Calculated properties

Within DFT (r2SCAN), Au4In4BiSb in P-3m1 (1 + 1 superlattice) is found to have a volume of 24.6 Å³/atom. Ga2 Hg1 Ni3 in P4/mmm was studied in DFT-PBEsol, where its volume equals 12.9 Å³/atom. Sc4Au2TlCd in P4/mmm (1 + 1 superlattice) was studied in r2SCAN+SOC, where its volume equals 20.8 Å³/atom. Within EAM (force field), L1₁-ordered PtCu is found to have a volume of 12.8 Å³/atom. Li3AgH4Se2S2 in P2 (2 + 2 superlattice) was studied in hybrid DFT (HSE06), where its volume equals 17.7 Å³/atom. Within PET-MAD-S 1.6 (machine-learned potential), S1 Sc4 Se1 Zn2 in Amm2 (1/1 SL) is found to have a volume of 19.3 Å³/atom. Al1 P1 Sb1 Tl1 in Pmm2 was studied in MS1, where its volume equals 28.5 Å³/atom. Within DFT-PBEsol, wurtzite-derived Mg<sub>2</sub>PN<sub>3</sub> is found to have a volume of 10.8 Å³/atom. In experiments on it, the volume is 10.87 Å³/atom (diffraction).